First-principles data

At the SevenNet-0 (machine-learned potential) level, AgAuCdO2 (No. 15) shows a K0 of 33 GPa. At the rVV10 level, C8H6N2O2Se4 (P-1) (remark: doubtful) shows an average electron effective mass of 0.69 mₑ. At the CHGNet 0.3.0 (machine-learned potential) level, hexagonal gadolinium oxysulfide (No. 164) (+0.75% equibiaxial strain in (11-20)) shows a V/N of 17 A^3/atom. Experiment gives unstrained Gd2O2S (P-3m1) a volume of 17.15 Å³/atom (293 K, diffraction). At the DD-RSH-CAM level, Sr2ZnO2Cl2 (No. 12) shows a calculated minimum direct band gap of 7.045 eV. According to PBEsol, Ag2LaRh (No. 63) has an enthalpy of formation of -0.3 eV per atom. According to mBJ, Sr3MoO6 (No. 12) (at a pressure of 20 GPa) has a strong-absorption onset (α = 10 μm⁻¹) of 3.944 eV, a reflectance R at λ = 589 nm of 13.42 %, a refractive index at a wavelength of 589 nm of 2.156, an Im(ñ) at 589 nm of 0.000, a refractive index at a wavelength of 193 nm of 1.058 and an Im(ñ) at 193 nm of 0.174. According to r2SCAN, Cs2InCrCl6 (No. 225) (remark: not the ground state) has a directionally averaged hole effective mass (harmonic mean) of 0.266 mₑ and a largest on-site spin moment of 2.882 μ_B. According to SevenNet-0 (machine-learned potential), Zr6N (No. 162) (uniaxial strain ε = -1% along [11-20]) has a V/N of 21 A^3/atom. According to r2SCAN, Ba4GeTeIBr (No. 74) (Imma configuration, 50% heteroatomic pairs) has a V/N of 43 A^3/atom. According to SevenNet-0 (machine-learned potential), HfTaO4 (No. 129) (remark: without LO-TO splitting) has an ω_max(Γ) of 602 1/cm. According to PET-OMAD-S (machine-learned potential), MoAl5 (No. 167) has a total-energy difference E − E_P321 of -1.27 meV/atom. According to r²SCAN+D3(BJ), WSe2 (tungsten diselenide) (No. 187) (at a pressure of 8 GPa) has an average electron effective mass of 0.45 mₑ.